DFT results

| compound | symmetry | measured | method | remark | result |
|---|---|---|---|---|---|
| trigonal MnCdZnO3 | No. 164 | - | r²SCAN+rVV10 | not the ground state | magnetic moment 0.8 μ_B/atom |
| tetragonal Cu2CoI4 | No. 121 | - | HISS | - | atomic volume 32 Å³/atom |
| AuAlS2 | R-3m | - | MACE-MPA-0 (machine-learned potential) | - | atomic volume 20 Å³/atom |
| RhNiP | P4/nmm | - | vdW-DF3-opt1 | - | DOS within ~0.2 eV of EF 0.137 states/eV per atom |
| hexagonal CaNi2Si | No. 194 | volume 17.16 Å³/atom (diffraction) | r²SCAN-L | - | atomic volume 17 Å³/atom |
| tetragonal MgCdZn2S4 | No. 121 | - | DFT (PBEsol) | without LO-TO splitting | ω_max(Γ) 369 cm-1 |
| tetragonal WZnAl2 | No. 139 | - | MACE-MPA-0 (machine-learned potential) | - | atomic volume 14 Å³/atom |
| tetragonal MgZnCuInS4 | No. 82 | - | DFT (LDA) | - | atomic volume 20 Å³/atom |
| monoclinic In2Ga2AsP2Sb | No. 3 | - | hybrid DFT (HSE06) | - | calculated band gap 0.6 eV |
| tetragonal YZnSi | No. 109 | - | DFT (PBEsol) | - | in-plane ρλ product 15.79 10⁻¹⁶ Ω m²; ρ × λ parallel to the c axis 16.17 10⁻¹⁶ Ω m²; Poisson's ratio νH in the Hill approximation 0.213; longitudinal sound velocity vl (polycrystalline) 5.934 km s⁻¹; vt (polycrystal) 3.583 km s⁻¹; θD from elastic constants 441.4 K |
| tetragonal NiPtAl2 | No. 123 | - | DFT (r2SCAN) | - | enthalpy of formation -0.8 eV atom⁻¹ |
| orthorhombic SnSi5C6 | No. 25 | - | DFT (r2SCAN) | - | bulk modulus B0 209 GPa |
| orthorhombic CaAu2 | No. 74 | - | PET-OMat-S (machine-learned potential) | - | enthalpy of formation -0.7 eV atom⁻¹ |
| SrAsH | P21/m | - | DFT (PBEsol) | - | conduction-band effective mass 0.37 m₀ |
| monoclinic CoCu5 | No. 12 | - | SevenNet-l3i5 (machine-learned potential) | - | atomic volume 12 Å³/atom |
| orthorhombic SrO3 | No. 41 | - | vdW-DF3-opt2 | - | hole effective mass (harmonic mean over directions) 2.072 m₀ |